Calculated properties

| compound | symmetry | system | measured | method | remark | result |
|---|---|---|---|---|---|---|
| iron molybdenum germanide Fe₃Mo₃Ge₂ | R32 | - | - | HSE06 | doubtful | formation energy per atom 0.13 eV per atom |
| Zr-Ti-Au compound ZrTiAu₈ | P4/m | - | - | r2SCAN | - | volume 17.5 Å^3/atom |
| V-Ni-Bi compound VNi₆Bi | P4/mmm | -3% (001) biaxial strain | - | r2SCAN | - | volume 12.0 Å^3/atom |
| Sn₄STe₃ | R3̄m | uniaxial [112̄0] strain of +2%, laterally clamped | - | r2SCAN | - | mean NN distance 3.079 angstrom; minimum first-shell distance around S 2.933 angstrom; longest S bond length in the first coordination shell 3.005 angstrom |
| Pt-Pd compound PtPd₂ | P3̄m1 | +1% (0001) biaxial strain | - | HSE12s | - | computed band gap Eg 0.00 eV |
| lanthanum yttrium thallium sulfide LaYTl₂S₄ | P2/m | +0.8% (001) biaxial strain | - | DSH | - | computed band gap Eg 2.60 eV |
| Ti-Ir compound Ti₅Ir | Cmmm | - | - | PBEsol | - | DOS within ~0.2 eV of EF 1.367 states/eV per atom; Hill shear modulus 54.39 GPa; isotropic Young's modulus in the Voigt–Reuss–Hill (VRH) scheme 145.3 GPa; orientationally averaged unscreened plasma frequency 3.851 eV; ⟨ρλ⟩ (orientational average) 8.857 10⁻¹⁶ Ω m²; Poisson's ratio (Hill) 0.336 |
| Al-Ni-Pt compound AlNi₃Pt₄ | I4/mmm | - | - | HSEsol | - | volume 13.3 Å^3/atom |
| Mg2Zn3CdS2Se4 | P1 | - | - | HSE06 | - | longest Mg bond length in the first coordination shell 2.596 angstrom |
| Ga₄PAs₂Sb | Pmm2 | lattice fixed to that of Al₄PAs₂Sb | - | r2SCAN | - | mean NN distance 2.443 angstrom; mean distance d_avg of the 4 nearest atoms from the Ga site 2.492 angstrom |
| A15 Mo₃Ir | - | - | - | r2SCAN+rVV10 | doubtful: it includes the strain energy of another functional's geometry | formation energy per atom -0.10 eV per atom |
| InGa₄N₃Sb₂ | R3m | - | - | SevenNet-l3i5 (machine-learned potential) | without LO-TO splitting | top zone-centre optical mode 543 1/cm |
| Sn₂Pb₃Se₂Te₃ | R3m | - | - | PBEsol | - | lowest zone-center optical phonon frequency (negative if imaginary) 34.16 1/cm |
| magnesium gallium selenide MgGa₂Se₄ | Fd3̄m | - | MgGa2Se4 (defect chalcopyrite-like, tetragonal, I-4): band gap = 2.96 eV (powder, 300 K, UV-Vis-NIR diffuse reflectance) | r2SCAN0 | - | computed lowest direct band-gap energy E_dir 2.466 eV |
| FeB-type ZrSi | - | - | formation enthalpy = -37 kcal/mol (FeB type, 298 K) | OFR2 | - | formation energy per atom -0.94 eV per atom |
| Mg₃BN₃ | P4/mmm | - | - | PET-OMAD-S (machine-learned potential) | - | Hill shear modulus 61.13 GPa; isotropic Young's modulus in the Voigt–Reuss–Hill (VRH) scheme 156.9 GPa; elastic stiffness coefficient c11 261.4 GPa; elastic stiffness coefficient c12 32.75 GPa; elastic stiffness coefficient c13 59.04 GPa; elastic stiffness coefficient c33 265.2 GPa |
| AgCuCdSiSe₄ | I4̄ | uniaxially strained by +2.4% along [110] | - | r2SCAN | - | strain energy Es 2.458 meV atom⁻¹; uniaxial stress σ (positive in tension) 1.371 GPa |
| barium tin oxide BaSnO₃ | R3̄c | - | BaSnO3 (perovskite, Pm-3m): band gap = 3.1 eV | GW (G0W0 from PBE) | - | computed band gap Eg 2.32 eV |
| Mo-Pt compound MoPt₂ | Immm | +1.6% (100) biaxial strain | - | MEAM (force field) | - | strain energy Es 8.803 meV atom⁻¹; half-trace of the in-plane stress tensor (compression negative) 5.532 GPa |
| AgMgAsS4 | I-4 | - | - | r2SCAN | - | directional harmonic mean hole mass ⟨1/mh*⟩⁻¹ 1.343 m0 |
| Al2PAsO8 | Cmmm | on the lattice of Al2PSbO8 | - | r2SCAN | - | low-frequency dielectric constant 14.6 |
| AgRbBi2S4 | C2 | - | - | AM05 | - | computed band gap Eg 0.79 eV |
| W-Mo-Ta compound WMo₂Ta | P4/mmm | lattice fixed to that of WMo₂Cr | - | r2SCAN | - | mean NN distance 2.670 angstrom; mean distance d_avg of the 8 nearest atoms from the Ta site 2.690 angstrom |
| B19 NbPt | - | uniaxially strained by -1.6% along [001] | - | SevenNet-0 (machine-learned potential) | without LO-TO splitting | top zone-centre optical mode 192 1/cm |
| strontium magnesium selenide SrMgSe₂ | R3̄m | +1% (0001) biaxial strain | - | PET-OMat-S (machine-learned potential) | - | volume 26.1 Å^3/atom |
| yttrium hafnium phosphide Y₂HfP₃ | I4/mmm | - | - | HSE06 | - | volume 20.7 Å^3/atom |
| aluminum nitride AlN | P4₂/mnm | -2% (110) biaxial strain | unstrained AlN (P63mc): volume = 10.43 Å³/atom (diffraction) | LDA | - | volume 10.3 Å^3/atom |
| Al₅Sb₃As₂ | Cm | +0.75% (001) biaxial strain | - | HSEsol | - | computed lowest direct band-gap energy E_dir 1.914 eV |
| Mg-La-Au-Ga compound MgLaAuGa | F4̄3m | - | - | PET-OMat-S (machine-learned potential) | - | formation energy per atom -0.61 eV per atom |
| Al₅N₃PAs | Imm2 | - | - | revTPSS | - | DOS within ~0.2 eV of EF 0.043 states/eV per atom |
| Ca₂SeF₂ | P3̄m1 | - | - | SCAN+rVV10 | - | volume 18.3 Å^3/atom |
| La2RhCuC | P4/mmm | - | - | HSE06 | - | DOS within ~0.2 eV of EF 0.348 states/eV per atom; Hill shear modulus 41.73 GPa; isotropic Young's modulus in the Voigt–Reuss–Hill (VRH) scheme 109.1 GPa; elastic stiffness coefficient c11 169.5 GPa; elastic stiffness coefficient c12 38.95 GPa; elastic stiffness coefficient c13 36.29 GPa |